{"formula": "CaTiP2O8", "sg": "C2/m, No. 12", "xc": "GGA-PBEsol", "absorption edge at α = 10 μm⁻¹ [eV]": 3.155, "spectral reflectance at 589 nm [%]": 13.32, "RI at 589 nm": 2.150, "extinction coefficient κ (λ = 589 nm)": 0.000, "RI at 193 nm": 1.713, "extinction coefficient κ (λ = 193 nm)": 0.411}
{"formula": "BaBi2Sc2S7", "sg": "R32", "xc": "r²SCAN", "theoretical smallest valence-to-conduction band gap at the same k-point [eV]": 2.831}
{"formula": "AlB2-type HfB2", "xc": "r²SCAN", "softest optical mode frequency at q = 0 (negative if unstable) [cm-1]": 447.5}
{"formula": "B2NAs", "case": "sheet", "xc": "r²SCAN", "remark": "without LO-TO splitting", "maximum zone-center phonon frequency (no LO-TO splitting) [cm-1]": 1159}
{"formula": "SrTaBiO6", "sg": "P312, No. 149", "xc": "HSE", "theoretical smallest valence-to-conduction band gap at the same k-point [eV]": 3.224, "m_h* (harmonic average over directions) [m0]": 5.190}
{"formula": "Ru3CoNiAl5", "sg": "P4mm", "xc": "r2SCAN+rVV10", "ΔE_f [eV atom⁻¹]": -0.67}
{"formula": "CS14", "sg": "R-3m, No. 166", "xc": "optB88-vdW", "m_e* [m0]": 0.52}
{"formula": "PtTaSe4", "sg": "C2/m", "xc": "rMGGAC", "density of states N(E) averaged over approximately E_F ± 0.2 eV [states/eV per atom]": 0.536}
{"formula": "FeSi-type PtAl", "case": "-1.6% strain applied along the [001] axis", "xc": "WC", "density of states N(E) averaged over approximately E_F ± 0.2 eV [states/eV per atom]": 0.203}
{"formula": "Hg2CdTe3", "sg": "P-3m1, No. 164", "xc": "HSE", "V/N [A^3/atom]": 28.1}
{"formula": "Ba2LaIrO6", "sg": "C2/m, No. 12", "case": "+1% biaxial strain parallel to (001)", "xc": "N12", "density of states N(E) averaged over approximately E_F ± 0.2 eV [states/eV per atom]": 0.388, "spin polarization ratio near the Fermi energy [%]": -95.37, "max. atomic spin moment m_s [Bohr magnetons]": 1.111}
{"formula": "MgAg2Cd", "sg": "P4/mmm", "observed": "MgAg2Cd (Fm-3m): volume = 18.29 Å³/atom (diffraction)", "xc": "HISS", "V/N [A^3/atom]": 18.8}